Calculated properties

rVV10 gives Li₂Mg (space group Fd3̄m, cubic) a calculated band gap of 0.0 eV. DFT-PBE predicts that InGa2AlAs4 (space group Pm) (on the lattice of InGa2AlP4) has a mean distance to the nearest neighbour of 2.406 Å and a mean distance from the As site to its 4 nearest neighbours of 2.434 Å. PBE+D3(BJ) predicts that Si₂CGe (space group Cm, monoclinic) (+2.4% [100] uniaxial strain) has a calculated band gap of 0.0 eV. DFT-PBE gives GaMo₄Te₈ (space group F4̄3m, cubic) (+2% biaxial strain parallel to (001)) a volume of 26 Å³/atom. DFT-r2SCAN predicts that Cu₂Ru₄Ta₃Ti₃ (space group P3̄m1, trigonal) (-1.2% biaxial strain parallel to (0001)) (remark: doubtful: the average over energy may be far from the value at the Fermi level itself, and can even change the other way) has a density of states within about 0.4 eV of the Fermi level of 0.498 states/eV per atom. MACE-MPA-0 (machine-learned potential) predicts that GeSi₃ (space group P3m1, trigonal) (+1.6% [0001] uniaxial strain) (remark: without LO-TO splitting) has a highest zone-center phonon frequency of 397 cm-1. Experiment gives Si0.75Ge0.25 (diamond-type random alloy, Fd-3m) a highest zone-centre phonon of 502 cm⁻¹ (film, 300 K, Raman scattering). DFT-PBEsol predicts that Li₅NaSb₂ (space group P3m1, trigonal) has a lattice constant a of 4.725 Å, a lattice constant c of 8.676 Å, a density of 2.981 g/cm³ and a mean distance to the nearest neighbour of 2.763 Å. SevenNet-0+D3(BJ) (machine-learned potential) gives In2Ga2PSbAs2 (space group C2) (+0.5% uniaxial strain along [010]) an energy relative to the unstrained cell of 0.089 meV/atom and a uniaxial stress, positive in tension of 0.221 GPa.